Computed values

CuGa4MnSe8 (space group R3m, No. 160) ((0001) plane strained biaxially by +3%) was studied in hybrid DFT (HSE06), where its net spin moment equals 0.28 μB/atom.

C24H12Cl6 (space group P-1, No. 2) was studied in DFT-LDA (remark: doubtful: it includes the strain energy of another functional's geometry), where its enthalpy of formation equals 0.05 eV/atom.

Within Stillinger-Weber (force field), ordered Cd0.75Hg0.25Se (space group Pm, No. 6) is found to have a volume per atom of 27.8 Å³ per atom.

Within hybrid DFT (HSE06), HfIr6Ge6 (space group P6/mmm, No. 191) (remark: doubtful: it includes the strain energy of another functional's geometry) is found to have an enthalpy of formation of -0.37 eV/atom.

Within DFT (r2SCAN), PdAg2CuIn2 (space group P3m1, No. 156) is found to have a calculated band gap of 0.00 eV.

Within r2SCAN+D3(BJ), Sn2TiS4Se2 (space group C2/m) is found to have a ρ_calc of 4.588 g/cc, a mean NN distance of 2.533 Å, a unit-cell parameter a of 13.50 Å, a lattice parameter b of 3.628 Å, a lattice parameter c of 8.783 Å and a cell angle beta (conventional cell) of 105.9 degrees.

Li6PO5I (space group F-43m, No. 216) ((001) plane strained biaxially by +2%) was studied in DFT-LDA, where its conduction-band effective mass equals 0.52 mₑ.

NpRu2Si2 (space group I4/mmm, No. 139) was studied in rMS-RPBEl, where its net spin moment equals 0.65 μB/atom.

Within r2SCAN+D3(BJ), 1T-NbSe2 (uniaxial strain ∥ [11-20]: -2.4%) is found to have a volume per atom of 21.6 Å³ per atom. Experimentally, unstrained NbSe2 (P-6m2) has a volume of 22.24 Å³/atom (diffraction).

Within BEEF-vdW, CuBeSe2 (space group I-42d, No. 122) is found to have a volume per atom of 19.5 Å³ per atom.

Within PET-OMat-S (machine-learned potential), Pd3Si4 (space group C2/m, No. 12) ((001) plane strained biaxially by +2%) is found to have a volume per atom of 16.3 Å³ per atom.

Zr6ZnSb2 (space group P-62m) was studied in PET-OMat-S (machine-learned potential), where its elastic constant C44 equals 61.64 GPa, its Poisson's ratio (Voigt–Reuss–Hill average) equals 0.300, its polycrystalline P-wave velocity equals 4.900 km/s, its isotropic aggregate VS equals 2.618 km/s and its elastic-constant Debye temperature TD equals 310.4 K.

V2GaC (space group P63/mmc, No. 194) ((0001) plane strained biaxially by +2%) was studied in DFT (r2SCAN), where its DOS within ~0.2 eV of EF equals 0.568 states/eV per atom, its E_strained − E_unstrained equals 9.200 meV atom⁻¹ and its mean in-plane stress (negative in compression) equals 6.224 GPa.

La3Au3Bi2AsH3 (space group R3, No. 146) was studied in HSEsol, where its calculated minimum vertical band gap equals 0.949 eV and its hole effective mass (harmonic mean over directions) equals 0.200 mₑ.

USn (space group I41/amd, No. 141) was studied in DFT (r2SCAN) (remark: doubtful: the cell isn't fully relaxed), where its net spin moment equals 1.48 μB/atom.

ScAg2BiS4 (space group P2/m, No. 10) was studied in hybrid DFT (HSE06), where its onset of the high-absorption region (α ≥ 10/μm) equals 2.655 eV, its reflectance (589 nm) equals 30.69 %, its real part of the complex refractive index at 589 nm equals 3.485, its 589 nm extinction coefficient equals 0.000, its real part of the complex refractive index at 193 nm equals 1.613 and its 193 nm extinction coefficient equals 1.936.

Within DFT-LDA, FeRhNi4 (space group Amm2, No. 38) is found to have a calculated band gap of 0.00 eV.

TaWS3Se (space group R3m, No. 160) was studied in rev-vdW-DF2, where its DOS within ~0.2 eV of EF equals 0.436 states/eV per atom.

SrRhO3 (space group P63/mmc, No. 194) was studied in DFT (r2SCAN), where its enthalpy of formation equals -1.83 eV/atom.

GaSiO3 (space group P-31m, No. 162) (+0.75% shear deformation between [1-100] and [0001]) was studied in LAK (remark: doubtful: the cell may not be fully relaxed), where its calculated band gap equals 4.62 eV.

Within SevenNet-0 (machine-learned potential), W2TiMoS8 (space group Pmm2) (remark: doubtful: it includes the strain energy of another functional's geometry) is found to have an enthalpy of formation of -0.95 eV/atom.

SrCa3Ti4O12 (space group Amm2) was studied in DFT (PBEsol), where its conduction-band effective mass equals 0.67 mₑ.

MnFe5In4 (space group P4/mmm, No. 123) was studied in hybrid DFT (HSE06), where its net spin moment equals 1.70 μB/atom.

Within rSCAN, CdPt2Al (space group P4/mmm, No. 123) is found to have a DOS within ~0.2 eV of EF of 0.299 states/eV per atom and an average Fermi velocity of 8.071 10⁵ m/s.